{"compound": "SnAu4Sb", "space_group": "C2/m", "method": "HSE06", "average volume per atom [A^3/atom]": 21.2}
{"compound": "Ti2PbSnO6", "space_group": "I4mm", "method": "SCAN", "average volume per atom [A^3/atom]": 13.2}
{"compound": "YNi2B2C", "space_group": "I4/mmm", "system": "-2.4% biaxial strain in the (100) plane", "method": "CHGNet 0.3.0 (machine-learned potential)", "average volume per atom [A^3/atom]": 10.7}
{"compound": "Al3Ga2ZnMg3", "space_group": "P-62m", "method": "SevenNet-0 (machine-learned potential)", "average volume per atom [A^3/atom]": 18.5}
{"compound": "dimagnesium silicate", "space_group": "P-3m1", "method": "r2SCAN", "average volume per atom [A^3/atom]": 10.4, "experiment": "Mg2SiO4 (Pnma): volume 10.34 Å³/atom (diffraction)"}
{"compound": "SeS3", "space_group": "P1", "method": "MACE-MPA-0+D3(BJ) (machine-learned potential)", "average volume per atom [A^3/atom]": 27.9}
{"compound": "ordered Hg0.2Zn0.8S0.2Se0.8", "space_group": "R3m", "method": "Stillinger-Weber (force field)", "average volume per atom [A^3/atom]": 23.2}
{"compound": "Au4Ti", "space_group": "I4/mmm", "method": "PBEsol", "average volume per atom [A^3/atom]": 17.9}